Computed values

DFT-PBEsol gives Na₃Li₃CdBr₈ (space group C2/m) (biaxially strained by +0.75% in the (100) plane) an electron effective mass of 0.37 m_0.
rev-vdW-DF2 predicts that ordered W₀.₂₅Mo₀.₇₅Te₂ (space group P-6m2) (uniaxial strain ε = +1% along [0001]) has an electron effective mass of 0.49 m_0.
rev-vdW-DF2 predicts that SnPb₃Se₃Te (space group Pm) has a crystal density of 7.533 g/cm3, an average nearest-neighbour interatomic distance of 3.027 Å, a lattice parameter a of 4.448 Å, a b lattice parameter of 4.402 Å, a lattice parameter c of 12.44 Å and a lattice angle β of the conventional cell of 90.29 degrees.
DFT (LDA) predicts that ordered WS₀.₇₅Se₁.₂₅ (space group P3m1) (biaxially strained by +2% in the (0001) plane) (remark: doubtful: the gap is so narrow that the bands may be inverted) has an electron effective mass of 0.40 m_0.
DFT-PBE predicts that LiRuN (space group P6₃mc) (+2.4% (0001) biaxial strain, out-of-plane dimension fixed) has a ΔE vs. the undeformed cell of 19.25 meV atom⁻¹ and an average in-plane stress (tensile positive) of 9.843 GPa.
Experimentally, Mo (Im-3m) has a Debye temperature of 450 K (compiled low-temperature limit). DFT-PBE predicts that Mo (space group Im-3m) has a ΘD (elastic) of 457.2 K.
Measurements on GeTe (R3m) find a longitudinal speed of sound of 2.98 km/s (polycrystal, 300 K, resonant ultrasound) and a transverse speed of sound of 1.8 km/s (polycrystal, resonant ultrasound spectroscopy). Measurements on GeTe (trigonal, distorted NaCl, R3m) find a Debye temperature of 205 K (calorimetric, 3-D Debye fit to heat capacity, 50 K to room temperature). PET-MAD-S 1.6 (machine-learned potential) predicts that cubic GeTe (space group Fm-3m) has a speed of sound (longitudinal, polycrystalline) of 3.991 km/s, a transverse wave speed cT in a polycrystalline solid of 2.449 km/s and a ΘD (elastic) of 269.5 K.
In experiments on unstrained Li3N (P6/mmm), the volume is 11.36 Å³/atom (diffraction). BLYP gives Li3N (space group P6/mmm) (-0.5% uniaxial strain along [0001]) a mean atomic volume of 11.1 A^3/atom.
r2SCAN+D3(BJ) gives Sn₅ZnO₆ (space group Pmm2) (uniaxially strained by +2% along [010], zero transverse strain) a calculated bandgap of 0.51 eV.
In the lab, MnGeO3 (orthopyroxene (enstatite type), Pbca) at ambient pressure shows a density of 4.777 g/cm³ (X-ray lattice constants). DFT-r2SCAN predicts that MnGeO₃ (space group R3c) (external pressure of 5 GPa) (remark: not the ground state) has a lattice parameter a of 5.110 Å, a lattice parameter c of 12.84 Å, a crystal density of 6.023 g/cm3, an average nearest-neighbour interatomic distance of 1.908 Å, a smallest first-neighbour distance of germanium of 1.868 Å and a distance from germanium to the furthest atom in its first coordination sphere of 1.931 Å.
DFT-r2SCAN gives ordered Hf₀.₅Zr₀.₅O₂ (space group C2/m) a formation energy per atom of -3.83 eV atom⁻¹.
PBE+U predicts that TiVO₃ (space group R3c) (biaxially strained by -2.4% in the (11-20) plane) has a highest spin moment of any atom of 2.326 μB.
SCAN predicts that TiRuIr₂O₈ (space group Cmm2) (uniaxially strained by +1.6% along [010], zero transverse strain) has a DOS near EF (about ±0.4 eV) of 0.457 states/eV per atom.
rSCAN predicts that Ac (space group Fm-3m) (remark: doubtful) has an average vF of 3.618 10⁵ m/s.
DFT-r2SCAN predicts that SrTiNi₂Zn (space group Amm2) (biaxially strained by -2% in the (001) plane) has a DOS near EF (about ±0.2 eV) of 0.714 states/eV per atom, a ΔE vs. the undeformed cell of 3.316 meV atom⁻¹ and an average in-plane stress (tensile positive) of -1.357 GPa.
DFT-PBEsol gives Na2La2Ti3O10 (space group I4/mmm) (at 2 GPa) an electron effective mass of 0.58 m_0.
PBE+D3(BJ) predicts that 3R-WS2 (space group R3m) (at 3 GPa) has a total (electronic + ionic) dielectric constant of 12.7.
DFT-PBE gives Pt₄IrAl₃ (space group P3m1) (remark: doubtful: it includes the strain energy of another functional's geometry) a formation energy per atom of -0.61 eV atom⁻¹.
WC predicts that Ti₂TaVO₈ (space group Pmm2) has a net magnetization of 0.13 μ_B/atom.
DFT-PBEsol gives Ga5AlP6 (space group P3m1) (+4.5% shear strain between [0001] and [1-100]) an electron effective mass of 0.39 m_0.
Experiment gives SiO2 (P3221) a volume of 12.56 Å³/atom (diffraction). PBE+D2 predicts that alpha-quartz SiO2 (space group P3221) has a mean atomic volume of 12.5 A^3/atom.
DFT-PBEsol gives Pd₂Ni₂GeSi₃ (space group Pm) (remark: without LO-TO splitting) a maximum zone-center phonon frequency (no LO-TO splitting) of 410 1/cm.
DFT-PBE gives CaFeSi₂O₆ (space group C2/c) (spins antiparallel between neighbouring (001) planes) a net magnetization of 0.00 μ_B/atom.
When BaZrO3 (Pm-3m) is measured, the electronic permittivity is 4. DFT-PBEsol gives cubic BaZrO₃ (space group Pm-3m) a lowest zone-center optical phonon frequency (negative if imaginary) of 96.94 1/cm and a relative permittivity εr (electronic contribution, averaged over directions) of 4.938.
Experimentally, Cu (Fm-3m) has a volume of 11.49 Å³/atom (180 K, diffraction). DFT-PBEsol gives fcc Cu a mean atomic volume of 11.3 A^3/atom.
HSE06@PBE gives ordered Ge₀.₂₅Si₀.₇₅O₂ (space group C2) (uniaxial strain ε = +2.4% along [010]) a calculated bandgap of 6.70 eV.
r2SCAN+D3(BJ) gives Tl₂Ga₂SSe₃ (space group P3m1) (external pressure of 1.5 GPa) a calculated bandgap of 0.24 eV.
Measurements on BaTiO3 (Pm-3m) find a band gap of 3.41 eV (thermal gap from high-temperature equilibrium conductivity (above 600 C), conductivity minimum vs PO2). GW (G₀W₀@PBE) predicts that cubic BaTiO₃ (space group Pm-3m) has a calculated Eg^dir of 3.173 eV.
CHGNet 0.3.0 (machine-learned potential) gives VNbO₄ (space group Cmmm) (+3% (010) biaxial strain, out-of-plane dimension fixed) a ΔE vs. the undeformed cell of 31.37 meV atom⁻¹ and an average in-plane stress (tensile positive) of 14.20 GPa.
DFT-PBE predicts that Ta₆Fe₈Ni₈Ge₇ (space group Fm-3m) has a highest spin moment of any atom of 1.330 μB.
PBE+D3(BJ) gives AgO₄I (space group I-42m) (biaxially strained by +1% in the (001) plane) a ΔE vs. the undeformed cell of 0.465 meV atom⁻¹ and an average in-plane stress (tensile positive) of 0.611 GPa.
In the lab, RbBr (cubic, Fm-3m) shows a melting point of 682 °C. DFT-r2SCAN predicts that CsCl-type RbBr (space group Pm-3m) has a melting temperature of 656.9 K.